Crystal & Space group & System & Functional & Remark & Result & experimental value \\
\hline
Au2 Ba1 In1 & R-3m, no. 166 & - & DFT-LDA & - & formation energy -0.5 eV per atom & - \\
Nb8 V1 & I4/mmm, no. 139 & - & SevenNet-0 (machine-learned potential) & - & Hill-averaged shear modulus G_H 12.56 GPa; Hill Young's modulus E_H 36.80 GPa; elastic stiffness c11 208.0 GPa; elastic stiffness c12 155.1 GPa; elastic stiffness c13 158.6 GPa; elastic stiffness c33 217.5 GPa & - \\
Pt1 S3 Se3 Sn2 & P3m1, no. 156 & - & rVV10 & - & lowest q = 0 optical phonon frequency ν_opt (minus sign if imaginary) 22.64 1/cm & - \\
ordered SnSi1.5Ge0.5C2 & R3m, no. 160 & at a pressure of 1.5 GPa & r2SCAN meta-GGA & - & lowest q = 0 optical phonon frequency ν_opt (minus sign if imaginary) 68.52 1/cm & - \\
C2 Sn2 Ti3 V1 & P3m1, no. 156 & - & r2SCAN+D3(BJ)+SOC & - & volume 14 Å³ per atom & - \\
Rh1 Sn2 & Fm-3m, no. 225 & - & N12 & - & lowest q = 0 optical phonon frequency ν_opt (minus sign if imaginary) 146.4 1/cm & - \\
Ag1 F6 K1 Ti1 & P312, no. 149 & fixed KAgZrF6 cell & r2SCAN meta-GGA & - & lowest q = 0 optical phonon frequency ν_opt (minus sign if imaginary) 32.58 1/cm; one-third of the trace of the high-frequency dielectric tensor 2.141; isotropically averaged refractive index n(λ → ∞) 1.463; birefringence (n_e − n_o) -0.101 & - \\
Cd2 Nb1 Rh3 & P4/mmm, no. 123 & - & r2SCAN meta-GGA & - & volume 16 Å³ per atom & - \\
Ge1 Pb5 Sn2 & P3m1, no. 156 & - & LAK & - & density of states N(E) averaged over approximately E_F ± 0.2 eV 0.233 states/eV per atom & - \\
Ag1 Al1 Ti1 Zn1 & Pmmm, no. 47 & - & DFT (PBEsol) & - & volume 15 Å³ per atom & - \\
niobium diselenide (NbSe2) & P63/mmc, no. 194 & - & optB88-vdW & without LO-TO splitting & highest-frequency Γ mode without LO–TO splitting 294 1/cm & - \\
Zr4SnGe & Imma & - & PET-OMat-S (machine-learned potential) & - & K_0 105 GPa & - \\
ordered Hf0.5Ti0.5Se2 & Pmn21, no. 31 & - & MACE-MPA-0 (machine-learned potential) & - & formation energy -1.1 eV per atom & - \\
Ir2 Mg3 Rh1 Sn3 & P-62m, no. 189 & - & HSE12s+SOC & - & calculated energy gap 0.0 eV & - \\
Ba1 Mg3 S4 & P63/mmc, no. 194 & - & DFT (PBEsol) & without LO-TO splitting & highest-frequency Γ mode without LO–TO splitting 360 1/cm & - \\
Cr1 V1 Zr2 & R-3m, no. 166 & - & rev-vdW-DF2 & - & density of states N(E) averaged over approximately E_F ± 0.4 eV 1.464 states/eV per atom; spin polarization P close to the Fermi level -25.21 %; largest local spin magnetic moment μ_spin 1.724 μ_B & - \\
Ag2ZnSnSTe3 & Cm & - & r2SCAN meta-GGA & without LO-TO splitting & highest-frequency Γ mode without LO–TO splitting 286 1/cm & - \\
Al1 O3 Pb1 & P-31m, no. 162 & +0.5% uniaxial deformation along [11-20] & LAK & - & calculated energy gap 0.7 eV & - \\
Al1 Mo1 Pt2 & P4/mmm, no. 123 & - & DFT (PBEsol) & - & K_0 250 GPa & - \\
Ge1 La1 N1 O2 & Imma, no. 74 & - & DFT (PBEsol) & - & elastic Debye temperature θ_D 531.4 K & - \\
ordered Sr0.5Ba0.5CuAs & P-3m1, no. 164 & - & TM & - & calculated energy gap 0.0 eV & - \\
Au2 Sr1 & Fd-3m, no. 227 & - & HSE06 hybrid DFT & - & density of states N(E) averaged over approximately E_F ± 0.2 eV 0.540 states/eV per atom & - \\
L12 VRh3 & - & +1.2% uniaxial deformation along [001] & HSE06 hybrid DFT & - & volume 13 Å³ per atom & unstrained VRh3 (Pm-3m): volume = 13.55 Å³/atom (diffraction) \\
Al1 C1 Nb1 Zr1 & P-6m2, no. 187 & - & r2SCAN meta-GGA & - & ab-plane electron-phonon resistivity at room temperature 34.09 μΩ cm; c-axis ρ_e-ph at room temperature 60.00 μΩ cm; electron-phonon coupling parameter 0.384; mean free path of electrons at room temperature 6.127 nm & - \\
hcp lutetium & - & under biaxial strain of +1% in the (11-20) plane & HSE06 hybrid DFT & - & volume 31 Å³ per atom & unstrained Lu (P63/mmc): volume = 29.50 Å³/atom (diffraction) \\
BaAu2GaGe & I-4m2 & -0.75% biaxial strain in the (110) plane & mBEEF & - & calculated energy gap 0.0 eV & - \\
ordered Sc0.25Ga0.25Al0.5N & P3m1, no. 156 & -0.5% uniaxial deformation along [0001] & HSE06 hybrid DFT & - & calculated energy gap 4.1 eV & - \\
HgCd5S3Se3 & P3m1 & - & Stillinger-Weber (force field) & - & Hill-averaged shear modulus G_H 33.05 GPa; Hill Young's modulus E_H 83.39 GPa; elastic stiffness c11 105.4 GPa; elastic stiffness c12 36.39 GPa; elastic stiffness c13 32.98 GPa; elastic stiffness c33 108.9 GPa & - \\
Ga1 Hf2 N1 & P63/mmc, no. 194 & - & LAK & doubtful: it includes the strain energy of another functional's geometry & formation energy -1.1 eV per atom & - \\
Al1 B1 Ga2 N4 & P-42m, no. 111 & - & DFT-LDA & - & isotropic aggregate V_S 5.332 km s⁻¹; elastic Debye temperature θ_D 836.5 K & - \\
Au1 Pt2 & I4/mmm, no. 139 & - & PET-OMat-S (machine-learned potential) & without LO-TO splitting & highest-frequency Γ mode without LO–TO splitting 154 1/cm & - \\
ScLiO2 & R-3m & - & PET-OMat-S (machine-learned potential) & doubtful: the cell is unstable against strain in DFT & elastic stiffness c11 215.6 GPa; elastic stiffness c12 63.76 GPa; elastic stiffness c13 36.92 GPa; elastic stiffness c33 286.2 GPa; elastic stiffness c44 -17.09 GPa & - \\